Calculated properties

(10-11) tetraindium tritelluride surface (R-3m), slab thickness = 11.1 Å; PBEsol; nearest-neighbor distance averaged over all atoms 2.985 Å; slab thickness between the outermost nuclei 10.10 Å; minimum interatomic distance 2.898 Å
(1 0 0) Al1 Na1 Si1 surface (P4/nmm), slab thickness = 6.1 Å; LDA; nearest-neighbor distance averaged over all atoms 2.675 Å; slab thickness between the outermost nuclei 4.356 Å; minimum interatomic distance 2.423 Å
Al1 Si2 Y2 (C2/m), Ga replacing Si (GaSi), 1 out of 14; r²SCAN+SOC (remark: doubtful: it includes the strain energy of another functional's geometry); substitution energy 0.36 eV
Si3GeSn2 (Imm2); PET-OMAD-S (machine-learned potential); bulk elastic modulus 62 GPa
(1 0 0) trirutile magnesium tantalate surface, slab thickness = 4.7 Å; PBEsol; surface energy γ 1.15 J/m²
Co2 Ni1 Si6 (P-3m1); LDA; density of states N(E) averaged over approximately EF ± 0.2 eV 0.214 states/eV per atom
(0 1 0) Mo1 Ti1 surface (Cmmm), slab thickness = 14.0 Å; EAM (force field); surface energy γ 1.76 J/m²
(1 1 0) rutile zinc fluoride surface, slab thickness = 13.6 Å; PBE; electron affinity χ 5.25 eV
Ge3 Si5 (P3m1), neutral vacancy on the Ge sublattice (VGe) (site 1 of 3), supercell size: 32 atoms; PBEsol; mean outward displacement of first-shell atoms from the defect site -0.172 Å; largest displacement of a host atom 0.303 Å
chalcopyrite Ga2PAs (I-42d); r²SCAN+D3(BJ)-ATM; mean electronic dielectric constant ε∞ 10.25; static refractive index n(0) averaged over directions 3.201
Hf5 N8 Nb1 Zr2 (Pm), O replacing N (ON) (site 4 of 8), O doping level: 12.5%; r2SCAN; density of states N(E) averaged over approximately EF ± 0.4 eV 0.284 states/eV per atom
(0 0 1) tetragonal sodium borohydride surface (P4₂/nmc), slab thickness = 14.5 Å; PBEsol+D3(BJ); surface energy γ 0.32 J/m²
Zr2GeSiO8 (I-4), neutral Zr vacancy (site 1 of 2), 24-atom cell; PBE; net spin magnetic moment per cell 4 Bohr magnetons; maximum spin magnetic moment on a single atom 0.472 Bohr magnetons
ScGaBiAlO6 (R3); PBEsol; volume 11.0 Å^3/atom
(1 1 0) Hf1 N3 Nb1 Zr1 surface (I4mm), slab thickness = 8.9 Å; PET-OMat-S (machine-learned potential); surface energy γ 1.15 J/m²
(1 1 0) Co1 Mn2 Ni1 surface (P4/mmm), slab thickness = 8.1 Å; MEAM (force field); surface energy γ 1.08 J/m²
CdI2-type MgBr2 (P-3m1), sheet, 3 layers; PBE+D3(BJ); nearest-neighbor distance averaged over all atoms 2.671 Å; thickness d from the bottommost to the topmost atom 15.57 Å; average spacing between neighboring layers 6.271 Å
Mo1 Se3 Te1 W1 (P3m1); HSE06; calculated largest energy gap near the Fermi level 1.180 eV; calculated electronic gap between occupied and empty levels 1.180 eV
Zr3WRu2Si3 (Amm2), Hf substituting for Zr (site 1 of 2), 16.7% Hf; PBEsol; a 3.490 Å; unit cell dimension b 11.78 Å; cell parameter along the c axis 6.901 Å; mean dopant-site bond length (CN = 11) 2.854 Å; volume change per atom -0.384 %
platinum disulfide (P-3m1), sheet, 1 ML; PBE+D3(BJ); cleavage energy Ecl 0.57 J/m²
(1 0 0) Al4 Cu1 Ru1 surface (I422), slab thickness = 9.0 Å; LDA; surface energy γ 2.03 J/m²
beta-gallium(II) sulfide, sheet, 1 ML; optB86b-vdW; electron affinity χ 3.91 eV
MgO (F-43m); r2SCAN; volume 11.8 Å^3/atom [measured: MgO (Fm-3m): volume 9.34 Å³/atom (diffraction)]
BaAl4 (I4/mmm), (100) surface, 13.7 Å film; PBE (remark: doubtful); density of states N(E) averaged over approximately EF ± 0.2 eV 0.388 states/eV per atom